monoclinic GaLa4PS2 (P2/m, No. 10) by rev-vdW-DF2 (remark: doubtful: it includes the strain energy of another functional's geometry) -> formation energy -1.67 eV per atom
triclinic HgCuNaGeSSe3 (P1, No. 1), using the NaCuHgSnSSe3 cell parameters by r2SCAN (remark: without LO-TO splitting) -> highest zone-center phonon 326 cm⁻¹
monoclinic SnMg3SrN4 (Cm, No. 8) by WC (remark: doubtful: it includes the strain energy of another functional's geometry) -> formation energy -0.83 eV per atom
Cu2ZnCl4 (I-42m) by PET-OMat-S (machine-learned potential) -> shear modulus (Hill average) 9.78 GPa, Young's modulus (Hill average) 25.60 GPa, elastic constant C11 28.65 GPa, elastic constant C12 16.52 GPa, elastic constant C13 19.86 GPa, elastic constant C33 33.25 GPa
tetragonal AlZr2Sc (I4/mmm, No. 139) by PET-MAD-S 1.6 (machine-learned potential) -> bulk modulus 75 GPa
orthorhombic NbTaK2O6 (Imm2, No. 44), -1% (010) biaxial strain by PBEsol (remark: doubtful: the cell's symmetry or starting geometry may have kept it from a lower structure) -> theoretical band gap 1.81 eV; vs measured: unstrained KTa0.5Nb0.5O3 (alloy): band gap = 3.6 eV
InAl4SbAs4 (R3m) by PET-OMAD-S (machine-learned potential) -> shear modulus (Hill average) 30.86 GPa, Young's modulus (Hill average) 79.07 GPa, elastic constant C11 105.9 GPa, elastic constant C12 39.27 GPa, elastic constant C13 33.54 GPa, elastic constant C33 117.4 GPa
monoclinic Cd2Hg2Se3Te (Pm, No. 6), +1.5% (100) biaxial strain by LDA -> volume 29.8 Å³ per atom
orthorhombic Si3CSn2 (Imm2, No. 44), +0.75% (100) biaxial strain by PET-OMAD-S (machine-learned potential) -> volume 20.5 Å³ per atom
orthorhombic Mg2Fe (Cmcm, No. 63) by r2SCAN -> density 3.279 g/cm³, mean distance to the nearest neighbour 2.757 Å, lattice constant a 2.872 Å, lattice constant b 15.97 Å, lattice constant c 4.615 Å, mean distance from the Mg site to its 12 nearest neighbours 2.983 Å
orthorhombic CdZnLa2Cs2Te6 (Amm2, No. 38) by r2SCAN -> lattice constant a 12.27 Å, lattice constant b 4.640 Å, lattice constant c 17.03 Å, density 5.094 g/cm³, mean distance to the nearest neighbour 3.026 Å
ZrNb3C3 (R3m), at 1.5 GPa by HSE06 -> theoretical band gap 0.00 eV
monoclinic MoHf3SSe5Te2 (Pm, No. 6) by r2SCAN+rVV10 -> density of states within about 0.4 eV of the Fermi level 0.394 states/eV per atom, energy of mixing from Mo4SSe5Te2 and Hf4SSe5Te2 in the Pm structure 34.99 meV/atom
tetragonal ZnAs2 (I4_122, No. 98) by GW (G₀W₀@r2SCAN) -> theoretical band gap 1.04 eV; vs measured: ZnAs2 (monoclinic, P21/c): band gap = 1.05 eV (exciton optical spectroscopy)
cubic Mg2Si (Fm-3m, No. 225), uniaxial strain ∥ [111]: -1% by r2SCAN -> energy relative to the unstrained cell 0.800 meV/atom, uniaxial stress, positive in tension -1.223 GPa
Au2ZrAl (P4/mmm) by HSE06 -> volume 17.7 Å³ per atom